{"compound": "zinc germanium nitride (ZnGeN2)", "space_group": "R3m", "method": "HSE", "computed minimum direct band gap [eV]": 0.507, "experimental value": "ZnGeN2 (Pna21): band gap = 3.2 eV"}
{"compound": "CdPTe3", "space_group": "R-3", "method": "rev-vdW-DF2", "calculated density [g/cm³]": 5.793, "mean nearest-neighbour distance [Å]": 2.547, "a-axis lattice constant [Å]": 7.091, "c-axis lattice parameter [Å]": 20.79, "average distance from the Cd site to its 6 nearest neighbors [Å]": 3.050}
{"compound": "ThCr2Si2-type BaPd2As2", "space_group": "I4/mmm", "system": "on the lattice of CaPd2As2", "method": "GGA-PBEsol", "electronic DOS in a window of about ±0.2 eV centered on the Fermi energy [states/eV per atom]": 0.398}
{"compound": "Ni4TiSiO8", "space_group": "F-43m", "system": "-0.8% uniaxial strain along [001]", "method": "GGA-PBEsol", "volume per atom [Å³ per atom]": 10}
{"compound": "Al7GaP4As4", "space_group": "Pmm2", "method": "GFN1-xTB (tight binding)", "K0 [GPa]": 68}
{"compound": "L11 PdPt", "space_group": "R-3m", "method": "DFT-LDA", "volume per atom [Å³ per atom]": 14}
{"compound": "K2PtF4", "space_group": "I4/mmm", "method": "SCAN", "remark": "doubtful: it includes the strain energy of another functional's geometry", "formation energy [eV atom⁻¹]": -2.1}
{"compound": "lithium hexafluorostannate (Li2SnF6)", "space_group": "P-31m", "method": "GGA-PBE", "elastic modulus C33 [GPa]": 108.0, "elastic modulus C44 [GPa]": 37.75, "Hill-averaged Poisson ratio": 0.249, "longitudinal acoustic velocity (polycrystalline average) [km/s]": 4.958, "isotropic aggregate VS [km/s]": 2.867, "Debye characteristic temperature from elastic data [K]": 421.7}
{"compound": "Ga3AlP4", "space_group": "Cm", "system": "-2% biaxial strain in the (010) plane", "method": "r²SCAN", "computed minimum direct band gap [eV]": 2.022}
{"compound": "SrBiCuS3", "space_group": "Cmcm", "method": "GGA-PBE", "remark": "doubtful", "CBM effective mass [m_e]": 0.36}
{"compound": "CdHg3Te4", "space_group": "P-43m", "method": "AM05", "K0 [GPa]": 39}
{"compound": "AuCu3-type ScIn3", "method": "PET-OMat-S (machine-learned potential)", "volume per atom [Å³ per atom]": 24, "experimental value": "volume = 22.18 Å³/atom (diffraction)"}
{"compound": "MgSn3O4", "space_group": "P4mm", "method": "DFT-LDA", "reciprocal of the direction-averaged inverse hole effective mass [m_e]": 0.948}
{"compound": "cubic barium titanate", "method": "GGA-PBE", "a-axis lattice constant [Å]": 4.016, "calculated density [g/cm³]": 5.978, "mean nearest-neighbour distance [Å]": 2.174, "smallest first-neighbour distance of barium [Å]": 2.840, "longest Ba–X distance (X = first-shell neighbor) [Å]": 2.840, "experimental value": "a = 4 Å (cubic perovskite, approximate), density = 6.02 g/cm³ (cubic)"}
{"compound": "Ti2CN", "space_group": "Pmm2", "system": "+2.4% biaxial strain in the (100) plane, other dimensions held", "method": "GFN1-xTB (tight binding)", "energy difference ΔE with respect to the unstrained lattice [meV per atom]": 17.54, "half-trace of the in-plane stress tensor (compression negative) [GPa]": 10.70}
{"compound": "Ca3MgCrO6", "space_group": "C2/c", "method": "r²SCAN", "maximum site-projected spin moment [Bohr magnetons]": 1.970}